Computed values

Compound  Symmetry  System  Theory  Atomic volume [Å³/atom]  lab value
intermetallic Mg₃Ir  P6₃/mmc  -  DFT (LDA)  16.6  volume 18.43 Å³/atom (diffraction)
V3S4  P63/m  +1.6% uniaxial strain along [11-20]  WC  16.3  unstrained V3S4 (P63/m): volume 16.99 Å³/atom (295 K, diffraction)